First-principles data

crystal & symmetry & system & method & remark & result & expt. \\
\hline
KFeZn3F9 & No. 188 & - & DFT-r2SCAN & - & net magnetization 0.29 μB/atom & - \\
MoRuSe2Te2 & No. 10 & at 1 GPa & rVV10 & - & D(E) averaged from about 0.2 eV below to about 0.2 eV above E_F 0.446 states/eV per atom & - \\
tetragonal HfO2 & - & ε_biax = -1% in the (001) plane & DFT-PBE & without LO-TO splitting & highest Γ-point phonon frequency 680 cm⁻¹ & unstrained HfO2 (monoclinic, P21/c): highest zone-centre phonon 774 cm⁻¹ (highest Raman-active mode, Raman spectroscopy) \\
alpha-Ti & - & at 2 GPa & GFN1-xTB (tight binding) & - & volume per atom 18.0 Å^3/atom & Ti (P63/mmc) at ambient pressure: volume 17.66 Å³/atom (diffraction) \\
Ge9Si & R3m & -1.5% biaxial strain in the (0001) plane, other dimensions held & PBE0 & doubtful: the k-mesh, or the interpolation on it, may be too coarse & theoretical smallest valence-to-conduction band gap at the same k-point 1.766 eV & - \\
D03 Fe3Ga & - & moments aligned ferromagnetically & TPSS & - & net magnetization 1.50 μB/atom & - \\
PrOCl & No. 129 & ε_biax = +3% in the (001) plane & DFT-r2SCAN & - & net magnetization 0.67 μB/atom & - \\
NbNi4Sn & F-43m & - & DFT-PBEsol & - & theoretical E_gap 0.00 eV & - \\